{"formula": "In₂Ga₂Sb₃As", "sg": "R3m, no. 160", "xc": "GGA-PBEsol", "volume per atom [Å³ per atom]": 30}
{"formula": "BeSe", "sg": "Fm-3m", "xc": "SCAN", "volume per atom [Å³ per atom]": 15}
{"formula": "ordered GeSe₀.₇₅Te₀.₂₅", "sg": "Pm, no. 6", "case": "-1% biaxial strain in the (001) plane", "xc": "r2SCAN+rVV10", "volume per atom [Å³ per atom]": 24}
{"formula": "MoSn4S10", "sg": "P-3m1", "case": "at 6 GPa", "xc": "rVV10", "volume per atom [Å³ per atom]": 20}
{"formula": "PdPt₃Ge₂Si₂", "sg": "Pm, no. 6", "case": "-2.4% biaxial strain in the (001) plane", "xc": "MACE-MPA-0 (machine-learned potential)", "volume per atom [Å³ per atom]": 16}
{"formula": "ZrMoSi₄", "sg": "P2, no. 3", "case": "-1.6% uniaxial strain along [001]", "xc": "SevenNet-l3i5 (machine-learned potential)", "volume per atom [Å³ per atom]": 15}
{"formula": "ScBi₂TiO₆", "sg": "R3, no. 146", "case": "-3% biaxial strain in the (0001) plane", "xc": "GGA-PBE", "volume per atom [Å³ per atom]": 13}
{"formula": "delta-WN", "case": "+1.6% uniaxial strain along [1-100]", "xc": "r²SCAN", "volume per atom [Å³ per atom]": 10, "experiment": "unstrained WN (P-6m2): volume 10.23 Å³/atom (diffraction)"}
{"formula": "TaNbV₂O₁₀", "sg": "Pm, no. 6", "xc": "CHGNet 0.3.0 (machine-learned potential)", "volume per atom [Å³ per atom]": 14}
{"formula": "W₂Mo₂S₅Se₃", "sg": "P3m1, no. 156", "xc": "GFN1-xTB (tight binding)", "volume per atom [Å³ per atom]": 18}
{"formula": "Mg4S3Te", "sg": "Pm", "xc": "GGA-PBEsol", "volume per atom [Å³ per atom]": 25}
{"formula": "Cu₂S", "sg": "Pn-3m, no. 224", "xc": "PET-OMAD-S (machine-learned potential)", "volume per atom [Å³ per atom]": 19, "experiment": "Cu2S (P43212): volume 15.02 Å³/atom (diffraction)"}
{"formula": "HfSSe", "sg": "P3m1, no. 156", "xc": "PET-OMAD-S+D3(BJ) (machine-learned potential)", "volume per atom [Å³ per atom]": 21}
{"formula": "Ga₂B₃As₅", "sg": "R3m, no. 160", "xc": "GGA-PBEsol", "volume per atom [Å³ per atom]": 17}
{"formula": "CuScZr₂", "sg": "Pmm2, no. 25", "case": "at 6 GPa", "xc": "vdW-DF-C09", "volume per atom [Å³ per atom]": 18}
{"formula": "FeCo₂", "sg": "C2/m, no. 12", "case": "+0.75% uniaxial strain along [001]", "xc": "SevenNet-0 (machine-learned potential)", "volume per atom [Å³ per atom]": 11}
{"formula": "LuBiGa₂O₆", "sg": "P-3m1, no. 164", "xc": "GGA-PBEsol", "volume per atom [Å³ per atom]": 13}
{"formula": "Ca₃GeS", "sg": "Pm-3m, no. 221", "xc": "r²SCAN", "volume per atom [Å³ per atom]": 29}
{"formula": "PbTiO₃", "sg": "Amm2, no. 38", "xc": "PW91", "volume per atom [Å³ per atom]": 13, "experiment": "PbTiO3 (P4mm): volume 12.66 Å³/atom (90 K, diffraction)"}
{"formula": "TaW₃C₂", "sg": "P6₃/mmc, no. 194", "case": "-1.5% biaxial strain in the (10-10) plane", "xc": "GGA-PBEsol", "volume per atom [Å³ per atom]": 13}
{"formula": "BaTiO3", "sg": "Amm2", "case": "-1% biaxial strain in the (001) plane", "xc": "rigid-ion Morse (force field)", "remark": "doubtful", "volume per atom [Å³ per atom]": 13, "experiment": "unstrained BaTiO3 (Amm2): volume 12.85 Å³/atom (diffraction)"}
{"formula": "Zn₂ScAl₃O₈", "sg": "R-3m, no. 166", "xc": "SevenNet-0 (machine-learned potential)", "volume per atom [Å³ per atom]": 10}
{"formula": "Sc₃GaO₆", "sg": "R3, no. 146", "xc": "PET-OMAD-S (machine-learned potential)", "volume per atom [Å³ per atom]": 11}
{"formula": "NaLiV₂Se₄", "sg": "P2/m, no. 10", "xc": "MACE-MPA-0 (machine-learned potential)", "volume per atom [Å³ per atom]": 20}
{"formula": "Ti₃TlN", "sg": "Pm-3m, no. 221", "xc": "PET-OMat-S (machine-learned potential)", "volume per atom [Å³ per atom]": 15}
{"formula": "AgMgBO₃", "sg": "P6₃/mmc, no. 194", "xc": "MACE-MPA-0 (machine-learned potential)", "volume per atom [Å³ per atom]": 11}
{"formula": "ordered Ge₀.₂₅Si₀.₇₅O₂", "sg": "C2, no. 5", "case": "-1% biaxial strain in the (001) plane", "xc": "rigid-ion Morse (force field)", "volume per atom [Å³ per atom]": 14}
{"formula": "PtFeNi₂", "sg": "R3m, no. 160", "xc": "GGA-PBE", "volume per atom [Å³ per atom]": 13}
{"formula": "YLuO₃", "sg": "P3m1, no. 156", "xc": "GGA-PBE", "volume per atom [Å³ per atom]": 13}
{"formula": "Ga₂AlSb₃", "sg": "P3m1, no. 156", "xc": "GGA-PBEsol", "volume per atom [Å³ per atom]": 29}
{"formula": "Al4PAs3", "sg": "Amm2", "xc": "PET-OMat-S+D3(BJ) (machine-learned potential)", "volume per atom [Å³ per atom]": 22}
{"formula": "Nb₄CN₃", "sg": "R-3m, no. 166", "xc": "GGA-PBEsol", "volume per atom [Å³ per atom]": 11}